DFT results

FeY3C [Cmcm, no. 63] / PBEsol / atomic volume: 20.1 Å3/atom
V2Rh3O10 [P4_2/mnm, no. 136], double counting: following, bands: r2scan, kelvin: 600 / r²SCAN+DMFT at 600 K / share of the density of states projected onto magnetic ions at the poorer gap edge in dynamical mean-field theory (0 if there is no gap or a wide band sets it): 0.00 %
AgCd2AlTe4 [I-42m] / AFQMC on cohesion (against r²SCAN+rVV10) / AFQMC correction to the cohesive energy: -0.14 eV/atom
V3Sb2 [P21/m], no spin / r²SCAN+rVV10 / ρ_calc: 7.67 g/cm^3 / cohesion energy: 4.23 eV/atom / DOS at the Fermi level: 0.811 per eV per atom; vs lab value: V3Sb2 (Fe3Sn2 type, R-3m): density = 7.27 g/cm³ (X-ray density, X-ray diffraction)
Ga2NiCo2 [I4/mmm, no. 139], double counting: fixed, bands: r2scan, kelvin: 600 / r²SCAN+DMFT at 600 K with a fixed double counting, paramagnetic / DMFT-calculated electronic gap of the paramagnet: 0.0 eV / largest long-lived local moment along one axis in paramagnetic DMFT: 0.69 μB / largest equal-time local moment along one axis in DMFT: 1.52 μB
MnNaO2 [P2_1/c, no. 14] / r²SCAN+U / enthalpy of formation: -2.02 eV/atom
Sn4CrTi [F222, no. 22] / r²SCAN / largest site-resolved magnetic moment: 3.20 μB / saturation magnetic polarisation Js: 0.00 T / magnitude of the spin polarisation of the Fermi-level density of states: 0.00 % / FM stabilisation energy against the most favourable competing order: -61 meV per magnetic atom
VTi2CaN4 [P2/c, no. 13], double counting: following, kelvin: 600 / PBEsol+DMFT at 600 K / share of the density of states projected onto magnetic ions at the poorer gap edge in dynamical mean-field theory (0 if there is no gap or a wide band sets it): 0.00 %
MgS2O6F2 [P-3, no. 147] / r²SCAN+rVV10 / ρ_calc: 2.58 g/cm^3 / formation energy with respect to competing phases: -41 meV/atom / cohesion energy: 4.45 eV/atom
Y10TiB16O3 [P-3m1] / r²SCAN / ρ_calc: 5.31 g/cm^3 / formation energy with respect to competing phases: 50 meV/atom / cohesion energy: 6.26 eV/atom / DOS at the Fermi level: 0.29 per eV per atom
TiNi2BaO6 [Cm, no. 8] / r²SCAN+U / enthalpy of formation: -2.17 eV/atom
Cu2KF6(011) slab [Ima2, no. 46] / r²SCAN+rVV10 / surface formation energy: 0.49 J/m2
WBaC2 [P1, no. 1] / r²SCAN+rVV10 / atomic volume: 19.1 Å3/atom
half-Heusler MgLiSb [F-43m, no. 216] / r²SCAN+rVV10 / atomic volume: 24.1 Å3/atom
V3BO [Cmcm, no. 63] / r²SCAN / ρ_calc: 6.03 g/cm^3 / formation energy with respect to competing phases: 113 meV/atom / cohesion energy: 5.81 eV/atom / DOS at the Fermi level: 0.52 per eV per atom
Pb3CdZn2O6(OH)6 [P21/c] / HSE06 / calculated electronic band gap Eg with SOC included: 1.73 eV
BaTi(BO3)2 [R-3c] / r²SCAN+rVV10 / magnetic moment: 0.00 μB/atom
Zn3O5C [P2_1, no. 4] / r²SCAN+rVV10 / atomic volume: 10.2 Å3/atom
AlFe3Ti2(11-21) slab [P6_3/mmc, no. 194] / r²SCAN / surface formation energy: 2.50 J/m2
Ac2RaO4 [Fd-3m, no. 227] / HSE06 / HSE06 Young's modulus: 73 GPa / shear elastic modulus: 27 GPa / K: 83 GPa / lowest shear modulus over all planes and directions: 19.2 GPa / minimum thermal conductivity κ_min: 0.53 W/mK
CoPdZrO6 [P-1] / r²SCAN+U / magnetic moment: 0.00 μB/atom
MoTcBr7 [P-1] / r²SCAN+rVV10 / atomic volume: 28.6 Å3/atom
Co3MnV2Si2(110) slab [Pn-3m, no. 224] / r²SCAN / surface formation energy: 2.36 J/m2
HgCuPCl [I4/mmm, no. 139] / r²SCAN+rVV10 / enthalpy of formation: -0.13 eV/atom
Sc3MnC4 [Immm] / r²SCAN / magnetic moment: 0.00 μB/atom
IrLi3O3 [P4_2/mnm, no. 136] / r²SCAN / atomic volume: 10.0 Å3/atom
Zn3GaN3 [P21/m] / r²SCAN / ρ_calc: 6.31 g/cm^3 / formation energy with respect to competing phases: 26 meV/atom / cohesion energy: 3.27 eV/atom
Al3CO2 [P1] / r²SCAN+rVV10 / atomic volume: 10.4 Å3/atom
Ba2RhNbO6 [Fm-3m] / r²SCAN / bulk modulus: 176 GPa
Ni3FeSi2 [Pmc2_1, no. 26], double counting: fixed, bands: r2scan, kelvin: 600 / r²SCAN+DMFT at 600 K with a fixed double counting / share of the density of states projected onto magnetic ions at the poorer gap edge in dynamical mean-field theory (0 if there is no gap or a wide band sets it): 0.00 %
ScZn3AgSe5 [P3m1, no. 156] / r²SCAN+rVV10 / ρ_calc: 5.71 g/cm^3 / formation energy with respect to competing phases: 87 meV/atom / cohesion energy: 3.52 eV/atom
VN [P63/mmc] / r²SCAN / atomic volume: 8.5 Å3/atom; vs lab value: VN (Fm-3m): volume = 8.77 Å³/atom (diffraction)